With DFT (r2SCAN), we obtain for SrYCuS3 in Cmcm, #63 a lattice constant a of 3.936 Å, a lattice constant b of 13.00 Å, a lattice constant c of 10.22 Å, a density of 4.271 g/cm³ and a mean distance to the nearest neighbour of 2.511 Å.
With hybrid DFT (HSE06), we obtain for Ba4SrAu2S7O in Cm, #8 (ε_biax = +3% in the (100) plane) a lattice constant a of 12.70 Å, a lattice constant b of 9.941 Å, a lattice constant c of 8.357 Å, a density of 5.145 g/cm³, a mean distance to the nearest neighbour of 2.489 Å and a shortest distance from Ba to its first shell of neighbours of 2.494 Å.
Calculations on MgHfAg4 in Cmmm, #65 (P = 3 GPa) with DFT (r2SCAN) yield a lattice constant a of 4.858 Å, a lattice constant b of 8.850 Å, a lattice constant c of 4.883 Å, a density of 10.04 g/cm³, a mean distance to the nearest neighbour of 2.840 Å and a shortest distance from Hf to its first shell of neighbours of 2.840 Å.
With DFT (r2SCAN), we obtain for Mg2ZnO3 in P-6m2, #187 (ε_biax = +2% in the (0001) plane) a lattice constant a of 3.545 Å, a lattice constant c of 12.52 Å, a density of 3.948 g/cm³, a mean distance to the nearest neighbour of 2.047 Å, a shortest distance from Mg to its first shell of neighbours of 2.047 Å and a longest distance from Mg to its first shell of neighbours of 2.094 Å.
Measurements on Si2N2O (Cmc21) find a = 8.872, b = 5.492, c = 4.849 Å (diffraction, on the paper's own axes). Measurements on unstrained Si2N2O (sinoite, Cmc21) find a density of 2.84 g/cm³ (calculated from X-ray cell). With DFT (r2SCAN), we obtain for sinoite (disilicon dinitride oxide) (under uniaxial strain of -0.5% in the [001] direction) a lattice constant a of 8.894 Å, a lattice constant b of 5.504 Å, a lattice constant c of 4.832 Å, a density of 2.813 g/cm³, a mean distance to the nearest neighbour of 1.662 Å and a shortest distance from O to its first shell of neighbours of 1.625 Å.
As measured, AuSn (P63/mmc) has a = 4.323, c = 5.517 Å (δ) and a density of 11.6 g/cm³ (NiAs type). With DFT (r2SCAN), we obtain for delta-AuSn in P6_3/mmc, #194 a lattice constant a of 4.357 Å, a lattice constant c of 5.595 Å, a density of 11.40 g/cm³, a mean distance to the nearest neighbour of 2.838 Å and a shortest distance from Au to another atom of 2.798 Å.
Experiment gives Cd2V2O7 (C2/m) a = 7.088, b = 9.091, c = 4.963 Å (on the paper's own axes). With DFT (r2SCAN), we obtain for cadmium pyrovanadate in C2/m, #12 a lattice constant a of 7.058 Å, a lattice constant b of 9.063 Å, a lattice constant c of 5.006 Å, a density of 4.669 g/cm³, a mean distance to the nearest neighbour of 1.808 Å and a β of the conventional cell of 102.9 °.
With DFT (r2SCAN), we obtain for Cd8S6SeTe in R3m, #160 (under uniaxial strain of +1% in the [0001] direction) a lattice constant a of 4.223 Å, a lattice constant c of 83.98 Å, a density of 4.987 g/cm³, a mean distance to the nearest neighbour of 2.579 Å, a shortest distance from Se to its first shell of neighbours of 2.632 Å and a longest distance from Se to its first shell of neighbours of 2.639 Å.
With HSE06+D3, we obtain for Be2Cl3I in Cm a lattice constant a of 12.08 Å, a lattice constant b of 5.370 Å, a lattice constant c of 5.730 Å, a density of 2.477 g/cm³, a mean distance to the nearest neighbour of 2.085 Å and a β of the conventional cell of 115.0 °.
Calculations on Sn2SeS3 in R-3m, #166 (ε_biax = +2.4% in the (0001) plane) with DFT (r2SCAN) yield a lattice constant a of 7.705 Å, a lattice constant c of 17.84 Å, a density of 4.481 g/cm³, a mean distance to the nearest neighbour of 2.613 Å, a shortest distance from Sn to its first shell of neighbours of 2.583 Å and a longest distance from Sn to its first shell of neighbours of 2.730 Å.
Calculations on HgZn3Se2Te2 in P3m1, #156 (under uniaxial strain of +1.5% in the [11-20] direction) with DFT (r2SCAN) yield a lattice constant a of 4.227 Å, a lattice constant c of 14.01 Å, a density of 6.139 g/cm³, a mean distance to the nearest neighbour of 2.563 Å, a shortest distance from Te to its first shell of neighbours of 2.616 Å and a longest distance from Te to its first shell of neighbours of 2.772 Å.
Calculations on SrMgAg2Al2 in C2/m with DFT (r2SCAN) yield a lattice constant a of 7.832 Å, a lattice constant b of 4.546 Å, a lattice constant c of 7.569 Å, a density of 4.703 g/cm³, a mean distance to the nearest neighbour of 2.820 Å and a mean distance from Al to its 10 nearest neighbours of 3.017 Å.
Experimentally, Ba2ZrO4 (I4/mmm) has a = 4.205, c = 13.587 Å (diffraction). With DFT (r2SCAN), we obtain for Ruddlesden-Popper Ba2ZrO4 in I4/mmm, #139 a lattice constant a of 4.197 Å, a lattice constant c of 13.47 Å, a density of 6.018 g/cm³, a mean distance to the nearest neighbour of 2.256 Å and a mean distance from Zr to its 6 nearest neighbours of 2.106 Å.
Calculations on InAlN2 in Pmn2_1, #31 with DFT (r2SCAN) yield a lattice constant a of 3.295 Å, a lattice constant b of 5.861 Å, a lattice constant c of 5.281 Å, a density of 5.529 g/cm³, a mean distance to the nearest neighbour of 1.945 Å and a shortest distance from N to its first shell of neighbours of 1.864 Å.
With DFT (r2SCAN), we obtain for NbPt in P4/mmm, #123 a lattice constant a of 2.804 Å, a lattice constant c of 4.108 Å, a density of 14.80 g/cm³ and a mean distance to the nearest neighbour of 2.804 Å.
With hybrid DFT (HSE06), we obtain for NaGaAs in C2/m a lattice constant a of 9.765 Å, a lattice constant b of 4.010 Å, a lattice constant c of 7.281 Å, a density of 3.962 g/cm³, a mean distance to the nearest neighbour of 2.661 Å and a β of the conventional cell of 99.69 °.